Simulation summary

With r2SCAN meta-GGA, we obtain for chalcopyrite-type NaPN2 a lowest optical phonon at the zone centre (negative if imaginary) of 149.7 cm⁻¹, a mean electronic relative permittivity of 3.782, a long-wavelength refractive index (mean over directions) of 1.945 and a birefringence (extraordinary less ordinary index) of -0.015.
Experiment gives unstrained MgAl2O4 (Fd-3m) an electronic permittivity of 2.96 (square of refractive index) and a refractive index of 1.714 (at 589 nm). With r2SCAN meta-GGA, we obtain for calcium titanate-type MgAl2O4 (+1% uniaxial strain along [001]) a lowest optical phonon at the zone centre (negative if imaginary) of 119.3 cm⁻¹, a mean electronic relative permittivity of 3.091 and a long-wavelength refractive index (mean over directions) of 1.758.
With HSE06 hybrid DFT, we obtain for NaSeO4 in P-1 a lowest optical phonon at the zone centre (negative if imaginary) of 79.70 cm⁻¹.
Calculations on Sr2Au3Pb in R-3m with optB88-vdW yield a lowest optical phonon at the zone centre (negative if imaginary) of 22.58 cm⁻¹.